{"formula": "Cu2InAlO4", "sg": "P-3m1", "xc": "SevenNet-l3i5+D3(BJ) (machine-learned potential)", "Hill shear modulus [GPa]": 48.62, "E_VRH [GPa]": 131.7, "elastic tensor component C11 [GPa]": 195.8, "elastic tensor component C12 [GPa]": 91.93, "elastic tensor component C13 [GPa]": 103.6, "elastic tensor component C33 [GPa]": 471.8}
{"formula": "MgTe", "sg": "Fm-3m", "xc": "PET-MAD-S 1.6 (machine-learned potential)", "Hill shear modulus [GPa]": 31.65, "E_VRH [GPa]": 76.97, "Poisson's ratio νH in the Hill approximation": 0.216, "longitudinal sound velocity vl (polycrystalline) [km s⁻¹]": 4.274, "transverse sound velocity vt of the polycrystalline aggregate [km s⁻¹]": 2.573, "θD^el [K]": 284.6}
{"formula": "CdHg5S6", "sg": "C2", "xc": "PET-OMat-S (machine-learned potential)", "Hill shear modulus [GPa]": 9.16, "E_VRH [GPa]": 22.55, "Poisson's ratio νH in the Hill approximation": 0.231, "longitudinal sound velocity vl (polycrystalline) [km s⁻¹]": 1.946, "transverse sound velocity vt of the polycrystalline aggregate [km s⁻¹]": 1.151, "θD^el [K]": 127.8}
{"formula": "Ga2Al2AsSb3", "sg": "R3m", "xc": "GGA-PBEsol", "Hill shear modulus [GPa]": 32.19, "E_VRH [GPa]": 81.13, "elastic tensor component C11 [GPa]": 104.9, "elastic tensor component C12 [GPa]": 34.67, "elastic tensor component C13 [GPa]": 29.02}
{"formula": "zinc-blende AlP", "sg": "F-43m", "case": "on the lattice of GaP", "xc": "r²SCAN+D4", "Hill shear modulus [GPa]": 52.14, "E_VRH [GPa]": 133.0, "elastic tensor component C11 [GPa]": 145.1, "elastic tensor component C12 [GPa]": 75.76, "elastic tensor component C44 [GPa]": 68.56}
{"formula": "cubic tin telluride", "xc": "RPBE", "Hill shear modulus [GPa]": 25.69, "E_VRH [GPa]": 62.30, "elastic tensor component C11 [GPa]": 101.7, "elastic tensor component C12 [GPa]": 3.39, "elastic tensor component C44 [GPa]": 16.12, "lab value": "shear modulus = 20.8 GPa (isotropic average of measured elastic constants), Young's modulus = 51.2 GPa (ultrasonic pulse echo), C11 = 112.5 GPa (298 K), C12 = 2.1 GPa (cubic, 293 K), C44 = 11.72 GPa (298 K)"}
{"formula": "InGaPAs", "sg": "R3m", "xc": "PET-OMat-S (machine-learned potential)", "Hill shear modulus [GPa]": 33.74, "E_VRH [GPa]": 84.87, "elastic tensor component C11 [GPa]": 108.5, "elastic tensor component C12 [GPa]": 37.10, "elastic tensor component C13 [GPa]": 28.06, "elastic tensor component C33 [GPa]": 122.3}
{"formula": "CoNi2Cu2", "sg": "R-3m", "xc": "EAM (force field)", "Hill shear modulus [GPa]": 69.08, "E_VRH [GPa]": 179.0, "elastic tensor component C11 [GPa]": 266.8, "elastic tensor component C12 [GPa]": 101.3, "elastic tensor component C13 [GPa]": 76.06, "elastic tensor component C33 [GPa]": 272.2}
{"formula": "In2TeS", "sg": "R-3m", "xc": "PET-OMat-S (machine-learned potential)", "Hill shear modulus [GPa]": 12.73, "E_VRH [GPa]": 35.01, "elastic tensor component C11 [GPa]": 68.74, "elastic tensor component C12 [GPa]": 42.48, "elastic tensor component C13 [GPa]": 36.99, "elastic tensor component C33 [GPa]": 54.29}
{"formula": "Cd4HgSe2Te3", "sg": "Imm2", "xc": "Stillinger-Weber (force field)", "Hill shear modulus [GPa]": 21.83, "E_VRH [GPa]": 56.61, "Poisson's ratio νH in the Hill approximation": 0.297, "longitudinal sound velocity vl (polycrystalline) [km s⁻¹]": 3.458, "transverse sound velocity vt of the polycrystalline aggregate [km s⁻¹]": 1.859, "θD^el [K]": 196.1}
{"formula": "Ga2InB3N6", "sg": "P3m1", "xc": "PET-OMat-S (machine-learned potential)", "Hill shear modulus [GPa]": 59.09, "E_VRH [GPa]": 162.2, "elastic tensor component C11 [GPa]": 254.1, "elastic tensor component C12 [GPa]": 220.5, "elastic tensor component C13 [GPa]": 96.80, "elastic tensor component C33 [GPa]": 604.4}
{"formula": "Hg5S3Se2", "sg": "I-4m2", "xc": "Stillinger-Weber (force field)", "Hill shear modulus [GPa]": 21.76, "E_VRH [GPa]": 58.34, "elastic tensor component C11 [GPa]": 92.98, "elastic tensor component C12 [GPa]": 40.14, "elastic tensor component C13 [GPa]": 50.08, "elastic tensor component C33 [GPa]": 82.52}
{"formula": "Sc2GaAlO6", "sg": "P-6m2", "xc": "SevenNet-l3i5 (machine-learned potential)", "Hill shear modulus [GPa]": 85.61, "E_VRH [GPa]": 222.7, "elastic tensor component C11 [GPa]": 287.5, "elastic tensor component C12 [GPa]": 143.6, "elastic tensor component C13 [GPa]": 136.7, "elastic tensor component C33 [GPa]": 267.2}
{"formula": "LaCuZn", "sg": "Imm2", "xc": "PET-OMat-S (machine-learned potential)", "Hill shear modulus [GPa]": 15.57, "E_VRH [GPa]": 42.61, "Poisson's ratio νH in the Hill approximation": 0.368, "longitudinal sound velocity vl (polycrystalline) [km s⁻¹]": 3.274, "transverse sound velocity vt of the polycrystalline aggregate [km s⁻¹]": 1.496, "θD^el [K]": 181.1}
{"formula": "Ba3ZrNb2O9", "sg": "P4/mmm", "xc": "SevenNet-l3i5 (machine-learned potential)", "Hill shear modulus [GPa]": 76.67, "E_VRH [GPa]": 197.2, "Poisson's ratio νH in the Hill approximation": 0.286, "longitudinal sound velocity vl (polycrystalline) [km s⁻¹]": 6.390, "transverse sound velocity vt of the polycrystalline aggregate [km s⁻¹]": 3.496, "θD^el [K]": 473.8}
{"formula": "NbWC", "sg": "P3m1", "xc": "PET-OMAD-S (machine-learned potential)", "Hill shear modulus [GPa]": 97.19, "E_VRH [GPa]": 258.2, "elastic tensor component C11 [GPa]": 407.5, "elastic tensor component C12 [GPa]": 150.1, "elastic tensor component C13 [GPa]": 178.6, "elastic tensor component C33 [GPa]": 425.9}